First-principles data

formula  symmetry  case  method  remark  calculated E<sub>gap</sub> [eV]  experiment
RhAl<sub>3</sub>  P6<sub>3</sub>/mmc  (0001) surface, film thickness 7.7 Å  r²SCAN+rVV10  -  0.00  -
W<sub>2</sub>Pt<sub>4</sub>Ni<sub>3</sub>  C2/m  -  TASK  -  0.00  -
MnAuO<sub>3</sub>  P2<sub>1</sub>/m  (100) surface, film thickness 4.4 Å  HISS  not the ground state  3.83  -
Ta<sub>3</sub>AsP<sub>2</sub>  P-6m2  (11-20) surface, film thickness 6.6 Å  HISS  -  0.28  -
Pt<sub>5</sub>PdGe<sub>2</sub>Si  Amm2  (010) surface, film thickness 11.4 Å  HSE06  -  0.00  -
2H-SiC  P6<sub>3</sub>mc  -  PBEsol  -  2.12  band gap 3.3 eV (2H, indirect)
TiIrSi  Pnma  -  BEEF-vdW  -  0.00  -
HfS<sub>3</sub>  P2<sub>1</sub>/m  -  r²SCAN+D3(BJ)  -  1.44  band gap 1.95 eV
MgBe<sub>2</sub>P<sub>2</sub>  P-3m1  (11-20) surface, film thickness 5.4 Å  HSE06  -  1.12  -
BaMgAu2Zn2  P-3m1  (10-10) surface, 15.6 Å film  HSE06  -  0.00  -
Cu<sub>2</sub>SnCl<sub>6</sub>  R3  isolated sheet, 1 ML  TASK  -  1.41  -
Tl<sub>4</sub>Cr<sub>2</sub>F<sub>2</sub>ICl<sub>5</sub>  C2/m  -  PBEsol  -  0.00  -
ScV2Ga4  I4/mmm  (101) surface, 8.0 Å film  WC  -  0.00  -
RuPdGa2  Fm-3m  (110) surface, 4.3 Å film  HSE06  -  0.00  -
As<sub>4</sub>Sb<sub>4</sub>TeSe<sub>5</sub>  P2/m  -  rVV10  -  0.00  -
Ti2CoGa  P4/mmm  (110) surface, 5.9 Å film  r²SCAN+rVV10  -  0.00  -
HfTeH2  R3m  (11-20) surface, 10.6 Å film  LDA  -  0.95  -
TmFe2Si2  I4/mmm  (100) surface, film thickness 3.9 Å  PBEsol+DMFT  4f levels left out  0.00  -
AlSF  P3m1  -  rVV10  -  4.08  -
TiPd<sub>2</sub>  -  thin film exposing the (001) face, about 9 Å thick, with gold in place of the outermost palladium  HSE06  -  0.00  -
Cs2PbCl2Br2  I4/mmm  (001) surface, 8.9 Å film  HSE06  -  3.29  -
Hf6HgBi2  P-62m  -  rMGGAC  -  0.00  -
Ru<sub>4</sub>FeGa<sub>5</sub>  P4/mmm  (110) surface, film thickness 6.3 Å  HSEsol  -  0.00  -
TiNb<sub>3</sub>Ga<sub>2</sub>  -  thin film exposing the (010) face, film thickness ~13 Å, plane indexed on the ordered lattice, Zn replacing the outermost Ga atoms  LDA  -  0.00  -
RhNi<sub>3</sub>Se<sub>8</sub>  P-3m1  -  r²SCAN  -  0.00  -
Hf<sub>4</sub>Ni<sub>3</sub>Cu  Pm  -  HSE12s  -  0.00  -
BeZn4S5  R3m  -  PBEsol  -  2.43  -
WN<sub>2</sub>  P6<sub>4</sub>22  (10-11) surface, film thickness 7.9 Å  HSE06  -  1.26  -
Zr<sub>3</sub>TiPt<sub>4</sub>Pd<sub>8</sub>  I4/mmm  -  r²SCAN+SOC  -  0.00  -
Ba<sub>2</sub>SnBi<sub>2</sub>  P4/mbm  -  MGGAC  -  0.00  -
TiNb<sub>3</sub>C<sub>3</sub>  R3m  (11-20) surface, film thickness 7.7 Å  rev-vdW-DF2  -  0.00  -
NbMo  Fd-3m  (311) surface, film thickness 7.7 Å  optPBE-vdW  -  0.00  -